{"formula": "tetragonal Hf₂Pd₃Ag", "sg": "P4mm", "case": "uniaxial strain ε = +1% along [001]", "xc": "PBEsol+SOC", "density of states within about 0.2 eV of the Fermi energy [states/eV per atom]": 0.377}
{"formula": "TiP-type zirconium monoarsenide", "case": "external pressure of 5 GPa", "xc": "HSE", "density of states within about 0.2 eV of the Fermi energy [states/eV per atom]": 0.230}
{"formula": "ScLa2Al2", "sg": "Cmmm", "xc": "rVV10", "density of states within about 0.2 eV of the Fermi energy [states/eV per atom]": 1.236}
{"formula": "hexagonal FeGe", "sg": "P6/mmm", "xc": "r²SCAN+SOC", "density of states within about 0.2 eV of the Fermi energy [states/eV per atom]": 0.513, "highest spin moment of any atom [μB]": 2.397, "largest orbital moment magnitude on any atom [μB]": 0.048, "lab value": "ordered moment = 1.6 μB (single crystal, for Fe, 4.2 K, single-crystal neutron diffraction)"}
{"formula": "CuZn2Si", "sg": "Pmm2", "case": "on the lattice of CuZn2Al", "xc": "HSE12s", "density of states within about 0.2 eV of the Fermi energy [states/eV per atom]": 0.307}
{"formula": "rhombohedral CdSn₂As₂", "sg": "R3̄m", "xc": "r²SCAN+rVV10+SOC", "density of states within about 0.2 eV of the Fermi energy [states/eV per atom]": 0.262}
{"formula": "Ir3PtGa4", "sg": "P4/mmm", "xc": "r²SCAN+SOC", "density of states within about 0.2 eV of the Fermi energy [states/eV per atom]": 0.214}
{"formula": "trigonal MnTe₂ (manganese ditelluride)", "sg": "P3̄m1", "xc": "HSE", "density of states within about 0.2 eV of the Fermi energy [states/eV per atom]": 0.351, "electron spin polarization in an energy window around E_F [%]": 66.03, "highest spin moment of any atom [μB]": 4.099, "lab value": "MnTe2 (cubic, Pa-3): ordered moment = 5 μB (for Mn, 4.2 K)"}
{"formula": "tetragonal TaGeP", "sg": "P4/nmm", "xc": "vdW-DF-cx", "density of states within about 0.2 eV of the Fermi energy [states/eV per atom]": 0.237}
{"formula": "Ta2NbW5", "sg": "P-4m2", "xc": "PBEsol+SOC", "density of states within about 0.2 eV of the Fermi energy [states/eV per atom]": 0.466}
{"formula": "HfNiGe", "sg": "P63mc", "xc": "GGA-PBEsol", "density of states within about 0.2 eV of the Fermi energy [states/eV per atom]": 0.248, "shear modulus (VRH average) [GPa]": 93.20, "modulus of elasticity (Hill average) [GPa]": 234.5, "elastic modulus C11 [GPa]": 293.1, "elastic modulus C12 [GPa]": 124.8, "elastic modulus C13 [GPa]": 96.01}
{"formula": "tetragonal Mo₂AlSb₃", "sg": "P4̄m2", "case": "at the lattice parameters of Nb₂AlSb₃", "xc": "GGA-PBEsol", "density of states within about 0.2 eV of the Fermi energy [states/eV per atom]": 0.851, "Drude plasma energy ħω_p averaged over directions [eV]": 2.728, "bare in-plane plasma frequency ω_p,ab [eV]": 2.965, "unscreened plasma frequency along c [eV]": 2.175, "direction-averaged ρλ [10⁻¹⁶ Ω m²]": 19.28, "product of resistivity and electron mean free path in the ab plane [10⁻¹⁶ Ω m²]": 15.63}
{"formula": "TaSe2", "sg": "R-3m", "case": "-1.5% uniaxial strain along [11-20]", "xc": "r²SCAN+D3(BJ)", "density of states within about 0.2 eV of the Fermi energy [states/eV per atom]": 0.516, "Fermi velocity averaged over the Fermi surface [10⁵ m/s]": 5.184, "energy relative to the unstrained structure [meV/atom]": 2.138, "uniaxial stress (+ tensile, − compressive) [GPa]": -2.101}
{"formula": "HfNi2P2", "sg": "P-3m1", "xc": "r²SCAN", "remark": "doubtful: the average over energy may be far from the value at the Fermi level itself, and can even change the other way", "density of states within about 0.2 eV of the Fermi energy [states/eV per atom]": 0.724}
{"formula": "rhombohedral Hf₂V₃Pt", "sg": "R3̄m", "xc": "GGA-PBEsol", "density of states within about 0.2 eV of the Fermi energy [states/eV per atom]": 0.807, "shear modulus (VRH average) [GPa]": 82.06, "modulus of elasticity (Hill average) [GPa]": 215.4, "elastic modulus C11 [GPa]": 282.4, "elastic modulus C12 [GPa]": 135.1, "elastic modulus C13 [GPa]": 141.0}
{"formula": "Heusler MnCo₂Ge", "case": "external pressure of 2.5 GPa", "xc": "GGA-PBEsol", "density of states within about 0.2 eV of the Fermi energy [states/eV per atom]": 0.313, "Fermi velocity averaged over the Fermi surface [10⁵ m/s]": 5.139, "electron spin polarization in an energy window around E_F [%]": 97.53, "highest spin moment of any atom [μB]": 2.973, "lab value": "MnCo2Ge (Fm-3m) at ambient pressure: ordered moment = 3.25 μB (for Mn, XMCD)"}
{"formula": "orthorhombic Sr₂Pd₂Ag", "sg": "Immm", "case": "strained +1.5% in shear between [010] and [100]", "xc": "optB88-vdW", "density of states within about 0.2 eV of the Fermi energy [states/eV per atom]": 0.333}
{"formula": "trigonal Ga₃BN₃As", "sg": "P3m1", "xc": "r²SCAN", "density of states within about 0.2 eV of the Fermi energy [states/eV per atom]": 0.110}
{"formula": "tetragonal MgZrZn", "sg": "P4/nmm", "case": "+3.6% (001) biaxial strain, out-of-plane dimension fixed", "xc": "SCAN", "density of states within about 0.2 eV of the Fermi energy [states/eV per atom]": 0.672}
{"formula": "monoclinic RhTeS₂", "sg": "C2/m", "case": "(001) plane strained biaxially by +0.8%", "xc": "GGA-PBEsol", "density of states within about 0.2 eV of the Fermi energy [states/eV per atom]": 0.318, "Fermi velocity averaged over the Fermi surface [10⁵ m/s]": 5.862, "energy relative to the unstrained structure [meV/atom]": 1.417, "mean in-plane stress σ_∥ (positive = tensile) [GPa]": 1.339}
{"formula": "orthorhombic LaAgInGa₂", "sg": "Imm2", "xc": "r²SCAN+SOC", "density of states within about 0.2 eV of the Fermi energy [states/eV per atom]": 0.242}
{"formula": "rhombohedral TiVC₂", "sg": "R3m", "xc": "WC", "density of states within about 0.2 eV of the Fermi energy [states/eV per atom]": 0.593, "Fermi velocity averaged over the Fermi surface [10⁵ m/s]": 2.419}
{"formula": "tetragonal MgNiPd₂", "sg": "P4/mmm", "xc": "HSE", "remark": "doubtful", "density of states within about 0.2 eV of the Fermi energy [states/eV per atom]": 0.494, "Fermi velocity averaged over the Fermi surface [10⁵ m/s]": 4.555}
{"formula": "trigonal Nb₂TiSiC₄", "sg": "P3m1", "case": "strained +4.5% in shear between [11̄00] and [0001]", "xc": "r²SCAN", "density of states within about 0.2 eV of the Fermi energy [states/eV per atom]": 0.420, "energy relative to the unstrained structure [meV/atom]": 4.954, "stress in shear [GPa]": 2.846}